Calculations on Li2Au3H6 (C2/m) with r2SCAN+D4 yield a calculated band gap of 0.00 eV.
Calculations on InGaAl2As3Sb (P21) (at 3 GPa) with DFT (LDA) yield a calculated band gap of 0.71 eV.
With DFT (LDA), we obtain for LuPbAsI$_{2}$ (P$\bar{6}$m2) a calculated band gap of 0.84 eV.
Calculations on Ba$_{2}$TiSnO$_{6}$ (Amm2) with HSEsol yield a calculated band gap of 3.79 eV.
Calculations on Pb$_{2}$ZrTiO$_{6}$ (Pmm2) (+0.75% biaxial strain parallel to (010)) with revPBE yield a calculated band gap of 2.37 eV.
Calculations on Hf$_{2}$ZrTiO$_{8}$ (C222) with HSE06+D3(BJ)-ATM yield a calculated band gap of 4.61 eV.
Calculations on InNbO$_{4}$ (I$\bar{4}$m2) (at a pressure of 15 GPa) with HSE06@PBE yield a calculated band gap of 3.88 eV.
Calculations on RbYOSe (Pmm2) (on the lattice of RbYOS) with HSE06@PBE yield a calculated band gap of 1.80 eV.
Calculations on CoAl (R-3m) (no spin) with DFT-PBEsol yield a calculated band gap of 0.00 eV. Experiment gives CoAl (Pm-3m) a band gap of 0 eV (metallic, no gap).
Calculations on SnGeSi4 (Cm) (+1.6% uniaxial strain along [100]) with DFT-PBEsol yield a calculated band gap of 0.00 eV.
With HSE06+D3(BJ)-ATM, we obtain for BaSrHf2O6 (#44) a calculated band gap of 5.49 eV.
With DFT-HSE06, we obtain for ordered Hg$_{0.5}$Cd$_{0.5}$Se (P3m1) (at a pressure of 3 GPa) a calculated band gap of 0.31 eV.
With DFT-HSE06, we obtain for hexagonal Na$_{3}$Bi (P6$_{3}$/mmc) a calculated band gap of 0.17 eV. Experiment gives Na3Bi (6-layer polytype, P63/mmc) a band gap of 0.07 eV (film, 4 layers, 4.5 K, scanning tunnelling spectroscopy).
Calculations on ordered AlAs$_{0.5}$Sb$_{0.5}$ (R3m) (-1.5% biaxial strain parallel to (0001)) with PBE+D3(BJ) yield a calculated band gap of 0.58 eV.
With BLYP, we obtain for LaGaO$_{3}$ (I4/mcm) (with the lattice vectors of LaAlO$_{3}$) a calculated band gap of 3.83 eV. Experimentally, unstrained LaGaO3 (Pnma) has a band gap of 4.4 eV.
Calculations on MgCd$_{2}$HgSe$_{4}$ (Pmm2) with HSE06@PBE yield a calculated band gap of 1.24 eV.
Calculations on Si$_{2}$GeP$_{4}$ (P2$_{1}$/m) (under uniaxial strain of +3% in the [001] direction) with AM05 yield a calculated band gap of 0.00 eV.
Calculations on CdInS$_{2}$Cl (P2/m) with HSE06@PBE yield a calculated band gap of 1.49 eV.
Calculations on Rb2O6IBr (R3m) with HSE06@PBE yield a calculated band gap of 4.63 eV.
With PBE+D3(BJ), we obtain for WMoS$_{2}$Se$_{2}$ (Pm) (+2% biaxial strain parallel to (001)) a calculated band gap of 0.62 eV. As measured, WMoS2Se2 (alloy, P63/mmc) has an optical gap of 1.74 eV (nanostructure, UV-Vis absorbance).
With vdW-DF, we obtain for NbWSe$_{3}$Te (P3m1) a calculated band gap of 0.00 eV.
Calculations on ordered Hf$_{0.5}$Zr$_{0.5}$Se$_{2}$ (P$\bar{4}$m2) (at a pressure of 2 GPa) with HSE06@PBE yield a calculated band gap of 0.83 eV.
Calculations on Ba$_{3}$SrNb$_{2}$O$_{9}$ (P$\bar{3}$m1) with DFT (LDA) yield a calculated band gap of 2.89 eV.
With RPBE, we obtain for Sc$_{2}$PBr (P4/mmm) a calculated band gap of 0.00 eV.